DFT results

| Formula | Symmetry | Case | Theory | Remark | Result | experiment |
|---|---|---|---|---|---|---|
| In$_2$BiSbTe$_6$ | Cm | - | LDA | - | N(E) within ~0.2 eV of E$_F$ 0.143 states/eV per atom | - |
| F | R-3m | at 8 GPa | HSE06+D3 | - | volumetric mass density 2.928 g cm⁻³ | F2 (solid) at ambient pressure: density = 1.9 g/cm³ |
| AlIrCo$_3$Ti$_3$ | C222$_1$ | - | PET-OMat-S (machine-learned potential) | - | bulk modulus B 164 GPa | - |
| FeCo3Ge | Cmcm | at 4 GPa | HSE06 | - | calculated band gap E$_g$ 0.0 eV | - |
| CaWO4 | R-3m | on the lattice of CaUO4 | PBEsol | - | mean nearest-neighbour distance 2.086 Å; mean W-site bond distance (CN = 2) 1.866 Å | - |
| ordered MoReS$_{3.5}$Se$_{0.5}$ | P3m1 | under 1.5 GPa | rVV10 | - | calculated band gap E$_g$ 0.0 eV | - |
| Cd$_2$BeTe$_3$ | Cmc2$_1$ | keeping the BeHg$_2$Te$_3$ lattice | r²SCAN | - | mean nearest-neighbour distance 2.583 Å; mean Cd-site bond distance (CN = 4) 2.839 Å | - |
| Sn$_2$Nb$_5$V | P$\bar{4}$m2 | - | MACE-MPA-0 (machine-learned potential) | - | elastic tensor component C$_{44}$ 61.52 GPa; Poisson's ratio (Voigt–Reuss–Hill average) 0.298; polycrystalline longitudinal elastic wave velocity v$_l$ 5.107 km/s; v$_t$ (polycrystal) 2.738 km/s; Debye characteristic temperature from elastic data 343.6 K | - |
| SnLiNaF$_6$ | P312 | - | PET-OMat-S (machine-learned potential) | - | softest optical mode frequency at q = 0 (negative if unstable) 114.9 1/cm | - |
| SnIn$_4$C$_2$Se | P$\bar{6}$m2 | - | LDA | - | calculated band gap E$_g$ 0.0 eV | - |
| Al$_5$NiCoTi$_4$ | Pm | (010) plane strained biaxially by -3% | BLYP | - | N(E) within ~0.4 eV of E$_F$ 0.617 states/eV per atom | - |
| ZnSn$_3$S$_4$ | Pm$\bar{3}$m | - | PBEsol | - | bulk modulus B 65 GPa | - |
| HfTe | I4$_1$md | - | SCAN0 | - | volume per atom 23 A^3/atom | - |
| BaGe7P12 | R-3 | - | SCAN | doubtful: it includes the strain energy of another functional's geometry | ΔE$_f$ -0.2 eV per atom | - |
| chalcopyrite CuGaS2 | I-42d | +1.5% uniaxial strain along [100] | HSE06 | - | volume per atom 19 A^3/atom | unstrained CuGaS2 (I-42d): volume = 18.75 Å³/atom (diffraction) |
| brownmillerite Fe$_2$Sr$_2$O$_5$ | Pbcm | -0.8% axial strain in the [010] direction | PBEsol | - | volume per atom 13 A^3/atom | unstrained Fe2Sr2O5 (Ima2): volume = 13.57 Å³/atom (diffraction) |
| InCuAg$_2$S$_4$ | Fmm2 | - | PET-OMat-S (machine-learned potential) | - | energy difference ΔE with respect to the I$\bar{4}$ ordered configuration -1.697 meV atom⁻¹ | - |
| TlHgAsSe | R3m | - | rMGGAC | - | N(E) within ~0.2 eV of E$_F$ 0.020 states/eV per atom | - |
| USbBi | P4/nmm | - | r²SCAN | - | magnetic moment 0.0 μB per atom | - |
| YbRu3B2 | P6/mmm | - | PBEsol+SOC | - | N(E) within ~0.2 eV of E$_F$ 1.002 states/eV per atom | - |
| D03 triiron silicide | - | +2.4% axial strain in the [001] direction | HSE06 | - | magnetic moment 2.0 μB per atom | unstrained Fe3Si (D0_3, Fm-3m): saturation moment per atom = 1.27 μB (6.5 K, bulk, prepared at 800 C) |
| Sn2S2TeSe | Pmc21 | - | r2SCAN+D3(BJ) | - | volume per atom 26 A^3/atom | - |
| VSn3S7Se | P3m1 | -1% biaxial strain in the (0001) plane | rVV10 | - | magnetic moment 0.1 μB per atom | - |
| Ga$_2$Pd$_2$PtLa | Cmmm | (010) plane strained biaxially by -3.6%, remaining dimensions unchanged | r²SCAN | - | N(E) within ~0.2 eV of E$_F$ 0.430 states/eV per atom; E$_{strain}$ 54.61 meV atom⁻¹; half-trace of the in-plane stress tensor (compression negative) -14.52 GPa | - |